DFT results

Au$_{2}$CoSn [Fm$\bar{3}$m] | PBEsol (remark: not the ground state) | mass density 14.25 g/cm³ | mean nearest-neighbor separation 2.786 Å | unit-cell edge length a 6.435 Å | average distance from the Co site to its 8 nearest neighbors 2.786 Å
Mn$_{3}$Pt [Pm$\bar{3}$m] | PBE (remark: not the ground state) | mass density 12.37 g/cm³ | mean nearest-neighbor separation 2.575 Å | unit-cell edge length a 3.642 Å | average distance from the Mn site to its 12 nearest neighbors 2.575 Å; vs lab value: a = 3.83 Å
ZrWZn6 [P4/mmm] | LDA | mass density 9.724 g/cm³ | mean nearest-neighbor separation 2.681 Å | unit-cell edge length a 3.840 Å | cell length c 7.727 Å | average distance from the Zr site to its 12 nearest neighbors 2.758 Å
Mg2CdZn2O5 [R3m], R3m order with 30% unlike pairs | PBE | mass density 4.690 g/cm³ | mean nearest-neighbor separation 2.009 Å | unit-cell edge length a 3.321 Å | cell length c 82.70 Å